GeO$_3$Si (Pm-3m) by GGA-PBEsol → ΔH$_f$ -1.81 eV/atom
NiAs-type SbTi, +1% uniaxial strain along [0001] by PET-OMat-S (machine-learned potential) → energy relative to the unstrained structure 0.437 meV per atom, uniaxial stress σ (positive in tension) 0.684 GPa
C$_5$Hf$_8$ (R-3m) by PET-MAD-S 1.6 (machine-learned potential) → B$_0$ 139 GPa
TaNbC (P3m1) by PET-OMAD-S (machine-learned potential) → ΔH$_f$ -0.60 eV/atom
B$_4$Gd$_2$O$_9$ (P-1) by PBE+U → highest spin moment of any atom 6.840 Bohr magnetons
Ge2ZrTiO6 (I4mm), at 15 GPa by GGA-PBEsol → unit cell dimension a 5.313 Å, c lattice constant 8.202 Å, D$_{calc}$ 5.456 g/cm^3, mean nearest-neighbor separation 1.924 Å, ΔV/V -12.31 %
MoN$_3$V$_2$ (Immm), on the lattice of Ti2MoN3 by GGA-PBE → mean nearest-neighbor separation 2.100 Å, ⟨d$_{NN}$⟩ (V site, 6-fold coordination) 2.116 Å
CsCl-type RuSi (Pm-3m), -2% biaxial strain in the (001) plane by optB88-vdW → energy relative to the unstrained structure 18.05 meV per atom, half-trace of the in-plane stress tensor (compression negative) -11.43 GPa
wurtzite GaP, -0.8% uniaxial strain along [0001] by MACE-MPA-0 (machine-learned potential) → cell volume per atom 20.9 A^3/atom [measured: unstrained GaP (F-43m): volume = 20.24 Å³/atom (diffraction)]
GaAl6N7 (R3m) by GGA-PBEsol → hole effective mass m$_h$* harmonically averaged over directions 0.725 m_e
GaInO$_3$ (R3c), -1.6% biaxial strain in the (11-20) plane by DFT-LDA → computed lowest direct bandgap 1.863 eV [measured: unstrained GaInO3 (β-Ga2O3 type, C2/m): band gap = 3.3 eV (approximate)]
MoSSe (P63mc), +1.6% uniaxial strain along [1-100], other dimensions held by GFN1-xTB (tight binding) (remark: doubtful: it relaxed to a cell whose proportions differ from the given one's by over 8%) → hole effective mass m$_h$* harmonically averaged over directions 1.304 m_e, energy relative to the unstrained structure 2.009 meV per atom, uniaxial stress σ (positive in tension) 2.073 GPa
Cu$_2$LiP$_2$ (I4/mmm), +2.4% uniaxial strain along [001], other dimensions held by GGA-PBEsol → density of states within about 0.2 eV of the Fermi energy 0.198 states/eV per atom
Si2GeO6 (C222), +2.4% biaxial strain in the (100) plane by GGA-PBEsol → cell volume per atom 15.2 A^3/atom
Al$_2$O$_6$TiY (R32) by GGA-PBE → density of states within about 0.2 eV of the Fermi energy 0.272 states/eV per atom, spin polarization near E$_F$ 100 %, highest spin moment of any atom 0.833 Bohr magnetons
B$_8$CrFe (P2/m), +1.2% biaxial strain in the (001) plane by DFT-LDA (remark: doubtful: the average over energy may be far from the value at the Fermi level itself, and can even change the other way) → density of states within about 0.2 eV of the Fermi energy 0.207 states/eV per atom